WN (tungsten mononitride) (space group P6_3mc); PW91 (remark: doubtful); ⟨vF⟩: 3.867 10⁵ m/s
silver lithium manganese sulfide AgLiMnS2 (space group I-4m2); SevenNet-0 (machine-learned potential) (remark: not the ground state; without LO-TO splitting); highest-frequency Γ mode without LO–TO splitting: 445 cm^-1
rutile manganous fluoride (space group P4_2/mnm); r2SCANh; calculated minimum direct energy gap: 4.298 eV; largest single-site spin moment (m_max): 4.634 μB [measured: band gap 9.0 eV (rutile), ordered moment 5 μB (rutile, for Mn)]
Mg-Y-Sc-Fe compound MgY4ScFe2 (space group R-3m); SevenNet-l3i5 (machine-learned potential); C11: 32.33 GPa; C12: 26.37 GPa; C13: 26.86 GPa; C33: 36.27 GPa; C44: 7.42 GPa
AlBNSb (space group P-6m2); PET-MAD-S 1.6+D3(BJ) (machine-learned potential); C44: 11.55 GPa
PbOSe (space group P2_13); GGA-PBE (remark: doubtful); electronic DOS in a window of about ±0.4 eV centered on the Fermi energy: 0.393 states/eV per atom
rutile (titanium(IV) oxide), (001) biaxial strain, ε∥ = +2.25%, ε⊥ = 0; GGA-PBE; lowest zone-center optical phonon frequency (negative if imaginary): -169.0 cm^-1; average ε∞: 7.862; zero-frequency electronic refractive index (directional average): 2.804 [measured: unstrained TiO2 (rutile, P42/mnm): electronic permittivity 7, refractive index 2.903 (at 589 nm, higher of two principal indices)]
GaS (gallium monosulfide) (space group R-3m); rev-vdW-DF2; calculated minimum direct energy gap: 1.325 eV [measured: GaS (3-layer polytype, R-3m): band gap 2.55 eV (film, room-temperature photoluminescence)]
TaSi2 (tantalum disilicide) (space group I4/mmm), cell parameters taken from ZrSi2; GGA-PBE; lowest zone-center optical phonon frequency (negative if imaginary): 153.0 cm^-1
rhombohedral BiAlO3 (space group R3c); SevenNet-0 (machine-learned potential); average volume per atom: 11 Å^3/atom
Ti-Ag-Ga compound TiAgGa2 (space group Fm-3m), cell parameters taken from TiAgAl2; AM05; electronic DOS in a window of about ±0.2 eV centered on the Fermi energy: 0.914 states/eV per atom; ⟨vF⟩: 2.893 10⁵ m/s
Fe-Ir-Al compound Fe2IrAl (space group P4/mmm); GGA-PBEsol; magnetization M: 1.0 Bohr magnetons per atom
SnSi4C (space group P3m1), (0001) biaxial strain, ε = -0.8%; r²SCAN; average volume per atom: 19 Å^3/atom
sodium tantalum selenide NaTaSe3 (space group R3c); LDA (remark: doubtful: the cell is unstable against strain in DFT); C11: 73.11 GPa; C12: 66.37 GPa; C13: 41.15 GPa; C33: 74.37 GPa; C44: -18.96 GPa
SrBaHf2O6 (space group P4/mmm), +1.6% biaxial strain in the (110) plane; PBE0@PBE; calculated minimum direct energy gap: 6.175 eV
SiC (space group P-6m2); optB86b-vdW; heat of formation: 1.0 eV/atom [measured: SiC (phase not stated): formation enthalpy -65.3 kJ/mol (298 K, marked uncertain)]
tetragonal LaOCl (space group P4/nmm); MACE-MPA-0 (machine-learned potential); lowest zone-center optical phonon frequency (negative if imaginary): 94.47 cm^-1
tetragonal lead(II) titanate (space group P4mm); HSE (remark: doubtful: it includes the strain energy of another functional's geometry); total energy with respect to the Pm-3m structure: -37.58 meV atom⁻¹
klockmannite cupric selenide (space group P6_3/mmc), (0001) biaxial strain, ε = -1.6%; GGA-PBEsol; average volume per atom: 19 Å^3/atom [measured: unstrained CuSe (P63/mmc): volume 19.31 Å³/atom (diffraction)]
W2Mo2S3Te5 (space group Pm), -0.75% uniaxial deformation along [100]; HSE06@PBE; calculated band gap: 1.2 eV
C54 titanium disilicide (space group Fddd), (001) biaxial strain, ε = +1.5%; GGA-PBE; longest center-to-vertex distance in the Si coordination polyhedron: 2.843 Å; perpendicular strain ε⊥ along the (001) normal: -0.362 %
hcp gold (space group P6_3/mmc), (11-20) biaxial strain, ε = -0.5%; SevenNet-l3i5 (machine-learned potential) (remark: without LO-TO splitting); highest-frequency Γ mode without LO–TO splitting: 110 cm^-1
γ-TiCu (space group P4/nmm), pressure: 20 GPa; EAM (force field); average volume per atom: 13 Å^3/atom [measured: TiCu (P4/nmm) at ambient pressure: volume 14.22 Å³/atom (diffraction)]
TaNb2BiO10 (space group Amm2); GGA-PBE; lowest zone-center optical phonon frequency (negative if imaginary): 48.06 cm^-1